First-principles data

Compound & Space group & Case & expt. & Functional & Remark & Result \\
\hline
MoGe & Cmcm & on the lattice of MoSi & - & r2SCAN meta-GGA & - & dimensionless electron–phonon coupling λel-ph 0.336; mean free path le of conduction electrons at room temperature 6.664 nm \\
In6N3PAs2 & P31m & - & - & r2SCAN meta-GGA & - & V/N 21.1 Å^3/atom \\
VPt & Cmmm & - & VPt (P4/mmm): volume = 14.08 Å³/atom (diffraction) & HISS & - & V/N 13.9 Å^3/atom \\
SrLa & P-3m1 & - & - & r2SCAN+SOC & - & N(E) within ~0.2 eV of EF 1.329 states/eV per atom \\
CaO4Br2 & Ccce & - & - & rVV10 & without LO-TO splitting & ω_max(Γ) 681 cm⁻¹ \\
Ta5Mo2 & R-3m & - & - & r2SCAN meta-GGA & - & phonon-induced electrical resistivity parallel to the basal plane at room temperature 15.62 μΩ-cm; phonon-induced electrical resistivity in the c direction at room temperature 17.81 μΩ-cm; dimensionless electron–phonon coupling λel-ph 0.713; mean free path le of conduction electrons at room temperature 5.063 nm \\
L12 MnPt3 & - & ε_biax = -0.8% in the (110) plane & unstrained MnPt3 (Pm-3m): volume = 14.83 Å³/atom (diffraction) & PET-OMat-S (machine-learned potential) & - & V/N 15.0 Å^3/atom \\
HgTlInSnI4 & Cm & - & - & BLYP & doubtful: it relaxed to a cell whose proportions differ from the given one's by over 8% & me* 0.48 m_e \\